Computed values

| Compound | Space group | Case | Functional | Remark | Mean atomic volume [Å^3/atom] | measured |
|---|---|---|---|---|---|---|
| ordered Zr<sub>0.5</sub>Hf<sub>0.5</sub>Se<sub>2</sub> | Cmmm, #65 | - | DFT-PBE | - | 26.6 | - |
| B20 nickel monosilicide | P2<sub>1</sub>3, #198 | - | CHGNet 0.3.0 (machine-learned potential) | - | 11.5 | NiSi (Pnma): volume 12.10 Å³/atom (diffraction) |
| Cd<sub>2</sub>Zn<sub>4</sub>S<sub>3</sub>Te<sub>3</sub> | Cm, #8 | - | DFT-r2SCAN | - | 25.7 | - |
| MnNbO<sub>4</sub> (manganese niobium oxide) | Cmmm, #65 | - | PET-OMat-S (machine-learned potential) | not the ground state | 12.0 | - |
| MgCdZn2Te4 | Pm | -1.5% biaxial strain in the (001) plane | PET-OMAD-S+D3(BJ) (machine-learned potential) | - | 29.1 | - |
| BaPb<sub>2</sub>Sb<sub>2</sub> (barium lead antimonide) | Cmc2<sub>1</sub>, #36 | - | PBE+D3 | doubtful: it relaxed to a cell whose proportions differ from the given one's by over 8% | 37.1 | - |
| Hf3TiW8 | R3m | -1.6% uniaxial strain along [0001] | DFT-PBE | - | 18.1 | - |
| cubic double perovskite BYNO | - | - | BLYP | - | 16.0 | volume 14.99 Å³/atom (diffraction) |
| Pt2Ru2GeSi | R3m | - | r2SCAN+rVV10 | - | 15.3 | - |
| Sc<sub>2</sub>S<sub>2</sub>Se | I-4m2, #119 | at 3 GPa | MACE-MPA-0 (machine-learned potential) | - | 23.3 | - |
| BAl<sub>3</sub>As<sub>4</sub> | Amm2, #38 | Pm order | PET-OMat-S (machine-learned potential) | - | 21.1 | - |
| intermetallic Ni<sub>3</sub>Cu<sub>3</sub>Sn<sub>2</sub> | R-3m, #166 | at 5 GPa | DFT-PBEsol | - | 12.9 | - |